Simulation summary

Task: estimate the RPBE result for CsHoZnTe3 (space group Cmcm).
Answer: unit-cell parameter a 4.506 angstrom, lattice parameter b 17.935 angstrom and unit-cell edge length c 11.899 angstrom
As measured, CsHoZnTe3 (Cmcm) has a = 4.376, b = 16.721, c = 11.582 Å (153 K, X-ray diffraction, on the paper's own axes).

Task: estimate the DFT (PBEsol) result for zircon-type TbPO$_4$.
Answer: unit-cell parameter a 6.917 angstrom and unit-cell edge length c 6.023 angstrom
Measurements on it find a = 6.941, c = 6.07 Å (diffraction).